According to r2SCAN meta-GGA, Lu6NiGa2 in No. 71 has an E_f of -0.43 eV/atom.

According to r2SCAN meta-GGA, Fe5Co8Ga3 in Pm-3m has an E_f of -0.25 eV/atom.

According to DFT (PBE), Eu2GdO2Cl3 in No. 12 has a cell volume per atom of 23.0 A^3/atom.

According to r2SCAN meta-GGA, B2AsN in No. 122 has a cell volume per atom of 9.3 A^3/atom.

At the r2SCAN meta-GGA level, Co2F7 in P21 shows a largest site-resolved magnetic moment of 2.85 Bohr magnetons, a volume magnetization μ_0M of 0.00 T and a lowest energy among non-FM spin configurations, referenced to FM of -15 meV per magnetic atom.

According to DFT (PBEsol), Ni7In2Si8O26 in P1 (compare: mixture) has a V_0 (PBEsol) of 10.11 A^3/atom, a PBEsol formation energy of -1.914 eV/atom and a highest PBEsol on-site magnetic moment of 1.56 Bohr magnetons.

According to r2SCAN+D3, HfTiN2Br2 in No. 59 has a magnetization M of 0.00 μ_B/atom.

According to r2SCAN meta-GGA, Na2C2 in I41/amd has an E_f of 0.26 eV/atom. Measurements on NaC (I41/acd) find a formation enthalpy of 8.59 kJ/mol, or 0.0445 eV per atom (at 298 K, from a table of selected values).

According to r2SCAN+D4, phosphoryl trifluoride (POF3) in No. 62 has a cell volume per atom of 15.6 A^3/atom.

At the r2SCAN meta-GGA level, CaCo2MnO6 in Cmcm shows a largest site-resolved magnetic moment of 2.52 Bohr magnetons, a volume magnetization μ_0M of 0.00 T and a lowest energy among non-FM spin configurations, referenced to FM of 0.0 meV per magnetic atom.

According to HSE06 hybrid DFT, zinc-blende gallium monophosphide in No. 216 has a theoretical band gap of 2.28 eV. Experimentally, it has a band gap of 2.3 eV (zincblende, 300 K).

At the r2SCAN meta-GGA level, LiCuFe4O8 in No. 160 shows an E_f of -1.52 eV/atom.